tetragonal CuNiFeCr [P4mm] | optB86b-vdW | volume per atom 11.1 Å3/atom
orthorhombic VWO$_4$ [Pmma], +1% uniaxial strain along [100] | PBE | unit cell dimension a 5.866 angstrom | lattice parameter b 3.947 angstrom | cell parameter along the c axis 9.073 angstrom | mass per unit volume 4.723 g cm⁻³ | mean NN distance 1.872 angstrom | shortest center-to-vertex distance in the W coordination polyhedron 1.883 angstrom
NaFeAs [P4/nmm], -2% uniaxial strain along [001] | PBE (remark: doubtful) | density of states within about 0.2 eV of the Fermi energy 0.496 states/eV per atom | E$_{strain}$ 1.138 meV/atom | uniaxial stress (+ tensile, − compressive) -0.965 GPa
InGa4As5 [I-4] | PBEsol | G$_{VRH}$ 38.98 GPa | modulus of elasticity (Hill average) 97.82 GPa | c$_{11}$ 110.7 GPa | c$_{12}$ 40.37 GPa | c$_{13}$ 48.45 GPa
cubic FeBaO$_3$ [Pm-3m], no spin | PBEsol | volume per atom 11.3 Å3/atom; vs measured: FeBaO3 (R3m): volume = 13.08 Å³/atom (293 K, diffraction)
orthorhombic SnTiS$_4$ [Cmmm] | r2SCAN (remark: doubtful: it includes the strain energy of another functional's geometry) | formation energy per atom -0.84 eV atom⁻¹
trigonal PtCs$_2$C$_2$ [P-3m1] | MS2 | volume per atom 29.1 Å3/atom; vs measured: volume = 28.71 Å³/atom (diffraction)
tetragonal Mn$_2$BaAs$_2$ [I4/mmm], +1% biaxial strain in the (001) plane, other dimensions held | LDA | largest atomic spin magnetic moment 2.949 μ_B; vs measured: Mn2BaAs2 (I4/mmm): ordered moment = 3.88 μB (for Mn, at 10 K, by neutron diffraction, on a powder)
alpha-GeTe [R3m], +1.5% biaxial strain in the (0001) plane, other dimensions held | revPBE | CBM effective mass 0.28 m_0
cubic PaYBa$_2$O$_6$ [Fm-3m] | PBEsol (remark: doubtful) | CBM effective mass 8.10 m_0
rhombohedral NbTaNa$_2$O$_6$ [R3], +1.5% biaxial strain in the (0001) plane, other dimensions held | PBE (remark: doubtful) | hole effective mass (harmonic mean over directions) 2.855 m_0
simple cubic Bi [Pm-3m] | r2SCAN | volume per atom 34.5 Å3/atom; vs measured: Bi (R-3m): volume = 34.99 Å³/atom (4 K, diffraction)
orthorhombic Pb$_3$SeO$_6$ [Cmcm] | PBE0@PBE | calculated E$_{gap}$ 3.75 eV
Fe6Co2PtNi3 [Pm] | EAM (force field) | G$_{VRH}$ 43.09 GPa | modulus of elasticity (Hill average) 118.0 GPa | ν (Hill average) 0.369 | polycrystalline longitudinal elastic wave velocity v$_l$ 4.561 km/s | polycrystalline transverse sound velocity 2.080 km/s | Debye temperature (elastic) 309.7 K
tetragonal Au$_2$Ti [I4/mmm] | PBEsol | density of states within about 0.2 eV of the Fermi energy 0.607 states/eV per atom | average Fermi velocity 2.049 10⁵ m/s | DOS spin polarization near E$_F$ 31.93 % | largest atomic spin magnetic moment 0.227 μ_B
monoclinic MoWS$_2$Se$_2$ [Pm], -1% biaxial strain in the (001) plane | GFN1-xTB (tight binding) | volume per atom 17.9 Å3/atom